Simulation summary

When Hg3SSe2 (Cmc2_1, No. 36) is calculated with PET-MAD-S 1.6 (machine-learned potential), the bulk elastic modulus is 49 GPa. We ran DFT-PBEsol on CaZnPtGe2 (I-4m2, No. 119) (remark: doubtful: the cell is unstable against strain in DFT) and found that its arithmetic mean of the Voigt and Reuss shear moduli is 17.12 GPa, its Young's modulus E in the Hill approximation is 48.36 GPa, its c11 is 138.1 GPa, its c12 is 44.05 GPa, its c13 is 78.41 GPa and its c33 is 167.9 GPa. When LaRhPoO6 (P312, No. 149) is calculated with DFT-PBEsol (remark: doubtful), the m_h* (harmonic average over directions) is 1.742 m_e. We ran WC on NaLi2Zr3Rh3Sn3 (Imm2, No. 44) (remark: doubtful: it includes the strain energy of another functional's geometry) and found that its mixing energy relative to LiZrRhSn and NaZrRhSn in the F-43m structure is 4.657 meV per atom. We ran PET-OMat-S (machine-learned potential) on ordered MgS0.2Se0.8 (Immm, No. 71) (+2.4% uniaxial strain along [010]) and found that its strain energy per atom is 3.430 meV per atom and its uniaxial normal stress (compression negative) is 2.160 GPa. When unstrained NiMn (Pm-3m) is measured, the volume is 13.23 Å³/atom (diffraction). We ran r²SCAN-L on B2 NiMn (Pm-3m, No. 221) (-1.6% uniaxial strain along [110]) and found that its mean atomic volume is 12.4 Å3/atom. We ran MS-PBEl on Ba2SrInC (P4/mmm) and found that its formation energy from the elements is 0.21 eV per atom. We ran PET-OMat-S+D3(BJ) (machine-learned potential) on Zn5S2SeTe2 (I-4m2, No. 119) and found that its lowest zone-center optical phonon frequency (negative if imaginary) is 42.28 cm^-1, its average κ_L at 300 K is 8.121 W/(m·K), its lattice thermal conductivity κ_⊥ (normal to c) at 300 K is 9.575 W/(m·K) and its κ_l,avg (300 K, no isotope scattering) is 8.367 W/(m·K). When LaCu2Ga3 (P6/mmm, No. 191) (+1.6% biaxial strain in the (10-10) plane, other dimensions held) is calculated with HISS, the calculated band gap E_g is 0.00 eV. We ran SevenNet-0 (machine-learned potential) on Cd2Pb2SSe3 (P3m1, No. 156) (remark: without LO-TO splitting) and found that its ω_max(Γ) is 193 cm^-1. We ran DFT (r2SCAN) on Ba3In2Zn (P4/mmm, No. 123) and found that its calculated band gap E_g is 0.00 eV. We ran GFN1-xTB (tight binding) on GeSiC2 (P-4m2) (+2% biaxial strain in the (001) plane) and found that its mean atomic volume is 12.0 Å3/atom. In experiments on FeS (P-62c), the volume is 15.09 Å³/atom (diffraction). We ran PET-OMat-S (machine-learned potential) on FeS (P6_3/mmc, No. 194) and found that its mean atomic volume is 12.2 Å3/atom. We ran DFT (LDA) on SrBiSbSnO6 (R3, No. 146) (remark: doubtful: it includes the strain energy of another functional's geometry) and found that its mixing energy relative to SrBi2SnO6 and SrSb2SnO6 in the R3 structure is 18.36 meV per atom. When In6N3PAs2 (P31m) is calculated with SG4, the formation energy from the elements is 0.17 eV per atom. We ran DFT (LDA) on In3Sn (Pm-3m, No. 221) and found that its formation energy from the elements is 0.00 eV per atom. When AlNbO4 (P2/c, No. 13) is calculated with DFT-PBEsol (remark: without LO-TO splitting), the ω_max(Γ) is 828 cm^-1. When Ti2NbSb (Ama2, No. 40) is calculated with DFT (r2SCAN) (remark: doubtful), the intrinsic resistivity at 300 K is 138.9 μΩ-cm. When W2NiAl3 (R-3m, No. 166) (on the lattice of Ta2NiAl3) is calculated with DFT (r2SCAN) (remark: without LO-TO splitting), the ω_max(Γ) is 563 cm^-1. When Cu2Sc2STe3 (C2, No. 5) is calculated with MACE-MPA-0 (machine-learned potential), the mean atomic volume is 23.7 Å3/atom. When Ca2AgGaTe4 (I-42m) is calculated with DFT-PBEsol, the mean atomic volume is 36.0 Å3/atom. In experiments on unstrained FeB (Pnma), the saturation moment per atom is 0.56 μB (extrapolated to 0 K). We ran DFT-PBEsol on FeB (Cmcm, No. 63) (-1.2% biaxial strain in the (001) plane) and found that its net magnetization is 0.52 μB/atom. We ran DFT (r2SCAN) on NaAg2Cl3 (I4/mmm, No. 139) and found that its m_h* (harmonic average over directions) is 0.758 m_e. When AuGaSe2 (P-4m2, No. 115) is calculated with SevenNet-l3i5 (machine-learned potential) (remark: without LO-TO splitting), the ω_max(Γ) is 194 cm^-1.